Calculated properties

r2SCAN gives Fe2 Mn1 Pd1 Pt2 (P4/mmm, No. 123) an enthalpy of formation of -0.4 eV per atom.

HSE06 predicts that ZnHg3S4 (P-43m) has a calculated electronic band gap of 1.0 eV.

PET-MAD-S 1.6 (machine-learned potential) gives Ge2 H6 Zn1 (P2<sub>1</sub>/c, No. 14) (remark: doubtful: it includes the strain energy of another functional's geometry) an enthalpy of formation of 0.2 eV per atom.

HSE06 gives KO (Cmce) (+0.75% uniaxial strain along [100]) a unit-cell edge length a of 6.796 Å, a lattice constant b of 6.989 Å, a lattice constant c of 6.491 Å, a density of 2.374 g/cc, an average nearest-neighbor distance of 2.090 Å and a minimum first-shell distance around O of 1.493 Å. Experiment gives KO (Cmce) a = 6.736, b = 7.001, c = 6.479 Å (diffraction, on the paper's own axes). Experiment gives unstrained KO (Cmce) a density of 2.4 g/cm³.

PBEsol gives N1 O1 V4 (I4<sub>1</sub>md, No. 109) (remark: without LO-TO splitting) a highest Γ-point phonon frequency of 727 1/cm.

OFR2 predicts that BaIrPb (P4/nmm) (at 8 GPa) has an electronic DOS in a window of about ±0.2 eV centered on the Fermi energy of 0.697 states/eV per atom.

LAK gives C5H5NO3S (P21/c) (at 3 GPa) a calculated smallest direct gap of 3.262 eV.

DD-r2SCANH gives Bi2 O6 Sr1 (P-31m, No. 162) (uniaxial strain ∥ [11-20]: +3%, transverse dimensions constant) an absorption edge at α = 10 μm⁻¹ of 3.870 eV, a 589 nm reflectivity of 11.38 %, a refractive index at 589 nm of 2.018, an extinction coefficient at 589 nm of 0.000, a refractive index at 193 nm of 2.030 and an extinction coefficient at 193 nm of 0.451.